Calculated properties

Task: estimate the DFT (PBEsol) result for a (110) slab of monoclinic nickel bismuth telluride Ni3Bi2Te2 in C2/m, monoclinic (slab thickness = 11.3 Å).
Answer: computed E_gap 0.0 eV

Q: What does HSE06 hybrid DFT give for cubic strontium gallium oxide SrGa2O4 in Fd-3m, cubic?
A: The computed E_gap is 3.8 eV.
Measurements on SrGa2O4 (phase not stated) find an optical gap of 4.7 eV (optical absorption).

Q: What does r2SCAN meta-GGA give for a (100) slab of monoclinic WMo10 intermetallic in C2/m, monoclinic (slab thickness = 9.5 Å)?
A: The computed E_gap is 0.0 eV.

Q: What does HSE06 hybrid DFT give for a (100) thin film of tantalum tungsten boride Ta2WB2 (approximately 12 Å thick, indexed in the ordered unit cell, with Mo on the outermost Ta sites)?
A: The computed E_gap is 0.0 eV.

Q: What does DD-RSH-CAM give for rhombohedral K3Na3AsP2H3 in R3, rhombohedral?
A: The computed E_gap is 2.2 eV.

Q: What does HSE06 hybrid DFT give for the (11-20) surface of Pb3Sn2STe4 in R3m (6.7 Å film)?
A: The computed E_gap is 0.8 eV.

Task: estimate the HSE12s result for orthorhombic Sr4Au6AlGa intermetallic in Fmm2, orthorhombic.
Answer: computed E_gap 0.0 eV

Task: estimate the DFT (PBEsol) result for a (110) slab of cubic Ca2PdAu intermetallic in Fm-3m, cubic (slab thickness = 5.0 Å).
Answer: computed E_gap 0.0 eV

Task: estimate the HISS result for Ga2SeS in P2/m.
Answer: computed E_gap 2.5 eV

Q: What does HISS give for BaTeSe in Imm2?
A: The computed E_gap is 0.0 eV.

Q: What does r2SCAN meta-GGA give for the (110) surface of Li2CdGe in Fm-3m (6.7 Å film)?
A: The computed E_gap is 0.0 eV.

Q: What does HSE06 hybrid DFT give for the (110) surface of Ta2SnO6 in C2/m (10.6 Å film)?
A: The computed E_gap is 3.8 eV.

Task: estimate the HSE06 hybrid DFT result for tetragonal mercury zinc telluride HgZnTe2 in I-42d, tetragonal.
Answer: computed E_gap 1.0 eV

Q: What does r²SCAN+D3(BJ) give for monoclinic Y2Ag2SeSTe2 in Cm, monoclinic?
A: The computed E_gap is 1.9 eV.

Task: estimate the r2SCAN meta-GGA result for a (010) slab of β-NaGaO2 (slab thickness = 3.6 Å).
Answer: computed E_gap 2.7 eV

Task: estimate the HSE06 hybrid DFT result for a (110) slab of tetragonal zirconium titanium chromium nitride Zr2Ti2CrN5 in I4mm, tetragonal (slab thickness = 6.6 Å) (remark: not the ground state).
Answer: computed E_gap 0.0 eV

Q: What does HISS give for a (11-20) slab of rhombohedral Ga2Al2BAs5 in R3m, rhombohedral (slab thickness = 3.9 Å)?
A: The computed E_gap is 2.5 eV.

Task: estimate the DFT (PBEsol) result for the (010) surface of HNiOCl in R3m (4.9 Å film) (remark: doubtful: the gap is so narrow that the bands may be crossed or inverted).
Answer: computed E_gap 0.0 eV

Q: What does r²SCAN+SOC give for a (110) slab of tetragonal ZrTiPdIn intermetallic in P4mm, tetragonal (slab thickness = 8.5 Å)?
A: The computed E_gap is 0.0 eV.

Q: What does HSE12s give for the (10-10) surface of Ti5V7 in P-3m1 (4.3 Å film)?
A: The computed E_gap is 0.0 eV.

Task: estimate the HSE06 hybrid DFT result for a (110) thin film of PtAg3Zn4 intermetallic (thickness ≈ 8 Å).
Answer: computed E_gap 0.0 eV

Task: estimate the HSEsol result for trigonal tin bromide SnBr2 in P-3m1, trigonal.
Answer: computed E_gap 2.5 eV
When SnBr2 (Pnma) is measured, the band gap is 3.4 eV (powder, 300 K, diffuse reflectance).

Q: What does HSE06 hybrid DFT give for the (110) surface of Sr3Ca4Zn in P4/mmm (8.2 Å film)?
A: The computed E_gap is 0.0 eV.

Task: estimate the r²SCANh result for scheelite-type YVO4 in I4_1/a, tetragonal.
Answer: computed E_gap 4.1 eV
As measured, YVO4 (I41/amd) has a band gap of 3.8 eV.